Calculated properties

3R-molybdenum(IV) selenide (R3m) by PBE+D2 → calculated energy gap 0.85 eV [lab value: MoSe2 (R3m): optical gap 1.54 eV (nanostructure, 1 layer, photoluminescence)]
B20 cobalt monosilicide(001) surface (P213), 13.2 Å slab by LAK → calculated energy gap 0.00 eV